Computed values

formula  symmetry  system  functional  remark  calculated band gap E_g [eV]  measured
Zr₂Ti₂Ag  Cmmm, no. 65  m/n superlattice, m = 1, n = 1  GGA-PBEsol  -  0.00  -
PrNi2In  Pmma  -  HISS  -  0.00  -
MnMoIr6  P-6m2  1 + 1 superlattice  MS2  -  0.00  -
Ti₃Te  Cmcm, no. 63  -  GGA-PBEsol  -  0.00  -
ZnAsP  R3m  -  HSE03  -  0.00  -
MnS2  P-3m1  -  HSEsol  doubtful: the gap is so narrow that the bands may be crossed or inverted  0.11  MnS2 (Pa-3): band gap 2.0 eV (approximate value quoted from Zhou et al.)
Ta₅V₅Ru₂  Pmma, no. 51  m/n superlattice, m = 2, n = 2  HISS  -  0.00  -
YErPd₂As₂P₂  P4mm, no. 99  m/n superlattice, m = 1, n = 1  HSE06  -  0.00  -
ordered Ta₀.₂₅Nb₀.₇₅Co  I4mm, no. 107  -  r²SCAN+rVV10  -  0.00  -
Cd3MgS4  R3m  -  BLYP  -  1.57  -
BaSrGaNbO₆  R3̄m, no. 166  m/n superlattice, m = 2, n = 2  HSE06  -  4.91  -
Mn₂SSe₂  -  atomically thin sheet, 180°-twisted bilayer, Se-on-Se stacking  rVV10  -  0.00  -
Po₃P₂  R3̄m, no. 166  -  HSE06+D3(BJ)  -  0.00  -
TiNi₂Ge₂  I4/mmm, no. 139  -  r²SCAN-L  -  0.00  -
KHSO₃  P1̄, no. 2  -  B3LYP  -  6.78  -
BaSrMg₂Co₂Ga₄  P4/mmm, no. 123  m/n superlattice, m = 1, n = 1  HISS  -  0.00  -
LaYTa₂O₈  Cm, no. 8  m/n superlattice, m = 1, n = 1  HSE06  -  4.94  -
Zr2Rh  I4/mmm  -  PBEsol+DMFT  -  0.00  Zr2Rh (I4/mcm): band gap 0 eV (a metal, no gap)
CaMgZn₂O₂S₂  P3m1, no. 156  m/n superlattice, m = 1, n = 1  HSE06  -  3.20  -
MnFeNi₄Ga₂  P4/mmm, no. 123  -  HSE06  -  0.00  -
Co₂PtPdCuSi  P4̄m2, no. 115  m/n superlattice, m = 4, n = 4  BEEF-vdW  -  0.00  -
LaCoGeP  P4/nmm, no. 129  -  HSE06  -  0.00  -
tetragonal barium peroxide  -  -  RS-DDH  -  4.75  -
TiNi₄  R3̄m, no. 166  -  LDA  -  0.00  -